First-principles data

crystal, symmetry, system, theory, remark, result, measured
Fe₅Co₃, Im-3m, "j: 1.3, double counting: fixed, bands: r2scan, kelvin: 600", "r2SCAN+DMFT at 600 K with J = 1.3 eV and a fixed double counting, paramagnetic, with an assumed rate for phonons", -, paramagnet's resistivity at 600 K by DMFT 123 μΩ cm; paramagnet's Seebeck coefficient at 600 K by DMFT 1 μV/K, -
Ba₂YCu₂CoO₇, Ima2, (0 1 0)-oriented surface, r²SCAN, perhaps lowered by a distortion, surface energy 1.0 J/m2, -
Ho₂ZnSb₄, P-4m2, -, r2SCAN+rVV10, 4f moments left out, magnetic moment 0.0 μB/atom, -
K2Zn3O4, C2/c, -, r²SCAN, -, formation energy -1.6 eV/atom, -
beta-iron disilicide, -, "(1 0 1)-oriented surface, nonmagnetic calculation", r²SCAN, -, work function 4.9 eV, "FeSi2 (Cmce): work function 4.7 eV (film, ultraviolet photoelectron spectroscopy)"
LiZr3Te6, P-31m, -, r2SCAN+rVV10, -, plasma frequency along a 3.12 eV; plasma frequency along b 3.12 eV; plasma frequency along c 1.14 eV; highest plasma frequency of any direction 3.12 eV, -
CuMg2InS4, Pmn21, -, HSEsol, -, computed band gap 2.5 eV, -
PrPdSb, P6₃/mmc, -, r²SCAN, 4f levels left out, computed band gap 0.0 eV, -
Cu8Si, I4/mmm, (301) surface, r²SCAN, -, surface energy 1.5 J/m2, -
Mn₂B₃, Cmcm, -, r²SCAN, -, volume 8 Å³/atom, -
Ru7B3, P63mc, -, linear response in r2SCAN, -, electron-phonon coupling λ in r2SCAN 0.95, "electron–phonon coupling constant 0.48 (hexagonal Ru7B3, ceramic, by McMillan's formula, specific heat and Tc)"
Cs₂Se₃, Cmc2₁, -, optB86b-vdW, -, computed least direct gap 0.82 eV, -
Pd₄ZnAl₃, R3, -, r²SCAN, -, resistivity at 300 K of a square wire 8 nm wide in r2SCAN 26.0 μΩ cm, -
CuHg₂BSe₄, I-4, -, HSE06 with spin-orbit coupling, -, computed band gap 0.7 eV, -
rubidium zinc phosphate, P2₁, -, HSE, -, computed band gap 5.7 eV, -
Y₄N₂S₃, C2/m, -, HSE, -, lattice thermal conductivity in its best direction at 300 K by the Boltzmann equation in HSE06 13.37 W/(m K), -
Co7Ni3, Amm2, "wavelength: 555, thickness: 10", GGA-PBEsol, -, least plasma energy over polarisations 5.73 eV; ratio of the second-greatest to the greatest of the three principal plasma energies 0.98; reflectance at 555 nm 63 %; plasmonic quality −ε1/ε2 at 555 nm 0.31; lightness L* 84; redness a* 2, -
orthorhombic strontium zirconate, Pnma, -, r²SCAN, -, "electronic permittivity 4.25; lowest optical vibration at Γ 95 cm⁻¹; highest vibration at Γ, with the longitudinal shift 787 cm⁻¹", -
mercury(II) molybdate, C2/c, -, r²SCAN, -, volume 14 Å³/atom, volume 13.58 Å³/atom (diffraction)
TiSe₅, Cmcm, -, r²SCAN, -, width of the hyperbolic range of photon energy 0.00 eV; chroma C* 11; lightness L* 73; redness a* 2; yellowness b* 10; share of sunlight that a flat surface absorbs 53 %, -
Zn₂PN₃, Cmc2₁, "temperature: 300, mass of: Zn, mass: 24.3", "Boltzmann equation in PET-MAD, on a structure that the potential relaxed and DFT didn't, with Zn's mass set to 24.3", -, "mean lattice thermal conductivity at 300 K by the Boltzmann equation in a learned potential, with one element's mass changed 42.71 W/(m K); lattice thermal conductivity in its best direction at 300 K by the Boltzmann equation in a learned potential, with one element's mass changed 47.19 W/(m K); lattice thermal conductivity in its worst direction at 300 K by the Boltzmann equation in a learned potential, with one element's mass changed 39.04 W/(m K); ratio of the best direction's lattice thermal conductivity to the worst's at 300 K by the Boltzmann equation in a learned potential, with one element's mass changed 1.21; mean lattice thermal conductivity with one isotope of each element at 300 K by the Boltzmann equation in a learned potential, with one element's mass changed 43.70 W/(m K); mean width of the phonons, as a share of their frequency, at 300 K by the Boltzmann equation in a learned potential, with one element's mass changed 0.77 %", -
Fe₂P₃O₁₀, P2₁/m, -, r2SCAN+U, without LO-TO splitting, highest zone-center phonon 1187 cm-1, -
Zr₃Si₂, P4/mbm, (1 1 1)-oriented surface, r²SCAN, -, work function 4.0 eV, -
CsK(ClO4)2, R-3m, -, "AMSET without the carriers' screening of phonons (r2SCAN's bands fitted to HSE06's, with spin-orbit coupling)", -, mobility of electrons at 600 K by AMSET 2 cm²/(V s); peak power factor with electrons at 600 K by AMSET 0.7 μW/(cm K²); Seebeck coefficient with 10¹⁹ electrons per cm³ at 600 K by AMSET -315 μV/K; peak figure of merit with electrons at 600 K for an assumed lattice 0.04; mobility of electrons at 600 K by AMSET along the second-best axis 2 cm²/(V s); rate at which polar phonons scatter electrons in the pure crystal at 600 K 1375.8 per ps, -